Calculated properties

compound  symmetry  case  method  remark  result  lab value
AgCrSSe  R3m  Sb substituting for Se, 1 in 7  DFT-PBE  -  mean dopant–neighbour distance over the 6 closest atoms 2.799 Å; ΔV_atom/V_atom 1.845 %  -
tetragonal zirconia  #137  (100)-oriented surface, 5.4 Å thick  PBE0@PBE  -  E_vac − E_CBM 1.26 eV  ZrO2 (phase not stated): electron affinity 2.07 eV
monoclinic CuAl3  #12  (010)-oriented surface, 6.9 Å thick  DFT-PBEsol  -  work function 4.23 eV  -
monoclinic LaLuF6  #10  In incorporated on the La sublattice, 1 out of 4  DFT-r2SCAN  -  calculated largest spacing between adjacent energy levels near the Fermi level 6.095 eV; calculated gap between the highest occupied and lowest unoccupied levels 6.095 eV  -
triclinic Y2TaNbO7N  #1  well-separated dopants  DFT-r2SCAN  -  net spin magnetic moment per cell 2 Bohr magnetons; max. atomic spin moment ms 0.583 Bohr magnetons  -
trigonal PbSbAsO6  #149  (11-20)-oriented surface, 7.7 Å thick  DFT-PBEsol  -  ionization potential 7.23 eV  -
SnSi2Ge3  I-4m2  In substituting for Sn, 1 in 5  PET-OMat-S (machine-learned potential)  -  substitution energy 0.25 eV  -
monoclinic GeSi3  #12  P incorporated on the Ge sublattice, doped with 12.5% phosphorus  DFT (LDA)  -  a-axis length 12.76 Å; b-axis lattice constant 3.851 Å; c lattice constant 6.651 Å; mean dopant–neighbour distance over the 4 closest atoms 2.342 Å; ΔV_atom/V_atom -1.069 %  -
monoclinic Al2Ga3As5  #8  Ge incorporated on the Al sublattice (site 2 of 2), 1 out of 6  DFT-r2SCAN  doubtful: it includes the strain energy of another functional's geometry  substitution energy 2.03 eV  -
rock-salt CdTe  Fm-3m  (110) surface, 8.6 Å film  DFT (LDA)  doubtful: it includes the strain energy of another functional's geometry  E_surf 0.46 J m⁻²  -
TaIrSi  Pnma  -  DFT-r2SCAN  -  average DOS within approximately ±0.4 eV of the Fermi level 0.268 states/eV per atom  -
CuPt-ordered Ga2PAs  -  (11-20)-oriented surface, 3.9 Å thick  DFT (LDA)  doubtful: it includes the strain energy of another functional's geometry  E_surf 0.73 J m⁻²  -
PdNi  C2/m  (100) surface, 13.0 Å film  DFT-PBE  -  work function 5.03 eV  -
wurtzite cadmium oxide  -  (10-10)-oriented surface, 15.7 Å thick  DFT-PBEsol  -  E_surf 0.80 J m⁻²  CdO (Fm-3m): mean surface energy 0.5 J/m² (rough surface enthalpy from heat of dissolution of powder, heat of solution calorimetry)
nisbite (nickel diantimonide)  -  (010)-oriented surface, 15.7 Å thick  DFT (LDA)  -  work function 4.69 eV  -
Mn2Sb  P4/nmm  (100) surface, 5.8 Å film  SevenNet-l3i5 (machine-learned potential)  not the ground state  E_surf 1.28 J m⁻²  -
trigonal InGaAlAs3  #156  (11-20)-oriented surface, 6.2 Å thick  DFT-PBE  -  ionization potential 5.04 eV  -
tetragonal SrPbRu2O6  #121  -  SevenNet-0 (machine-learned potential)  doubtful: the cell and its end members may not have kept one structure  mixing energy relative to SrRuO3 and PbRuO3 in the I4/mcm structure -0.043 meV per atom  -
murashkoite (iron monophosphide)  -  -  DFT-PBEsol  not the ground state  V/N 10.9 Å^3/atom  volume 11.80 Å³/atom (diffraction)
Co  Fm-3m  -  optB88-vdW  -  average DOS within approximately ±0.2 eV of the Fermi level 1.207 states/eV per atom; average Fermi velocity 3.591 10⁵ m/s; spin polarisation of the electronic states near the Fermi level -74.91 %; max. atomic spin moment ms 1.609 Bohr magnetons  Co (cubic close-packed (fcc), nanocrystalline, Fm-3m): ordered moment 1.8 μB (film, 21.6 nm, for Co, 300 K, SQUID magnetometry)
orthorhombic PZT 50/50  #25  N incorporated on the O sublattice (next to 2 Ti), 1 out of 24  DFT-PBEsol  -  a-axis length 4.019 Å; b-axis lattice constant 7.914 Å; c lattice constant 4.281 Å; mean dopant–neighbour distance over the 2 closest atoms 2.074 Å; ΔV_atom/V_atom 0.215 %  -
orthorhombic bismuth selenide  #62  neutral interstitial F atom, supercell of 40 atoms, under bismuth-rich conditions  DFT (LDA)  doubtful: it includes the strain energy of another functional's geometry  ΔEf -2.53 eV  -
trigonal MoSnSi  #153  In incorporated on the Sn sublattice, 1 out of 9  DFT-PBEsol  -  substitution energy 0.12 eV  -
trigonal BaSrZnAs2  #156  -  DFT-PBEsol  -  bulk elastic modulus 39 GPa  -
orthorhombic BaSrHfTiO6  #47  -  DFT-PBE  -  electron effective mass 0.68 m_e  -
orthorhombic Si2CN4  #41  (100)-oriented surface, 8.3 Å thick  PET-OMat-S+D3(BJ) (machine-learned potential)  -  E_surf 1.41 J m⁻²  -
hexagonal Ni4AlAs3  #187  Ge incorporated on the Al sublattice, 1 out of 4  SevenNet-0 (machine-learned potential)  -  substitution energy 0.34 eV  -
SiSn  P63/mmc  (11-20) surface, 5.7 Å film  DFT-PBEsol  -  E_surf 0.71 J m⁻²  -
BiBr3  P-31m  sheet, 2 layers  rSCAN  -  electron effective mass 0.49 m_e  -
tetragonal MgSn3O4  #107  2D slab, 1 layer thick  PBE+D3(BJ)  -  average nearest-neighbor distance 2.085 Å; separation of the outermost nuclei along the surface normal 2.292 Å; a-axis length 5.446 Å  -
Si2CGe  P3m1  (11-20) surface, 6.9 Å film  DFT-PBE  -  E_surf 0.27 J m⁻²  -
Cu6SnGe  Pmm2  -  DFT-PBE  -  V/N 13.8 Å^3/atom  -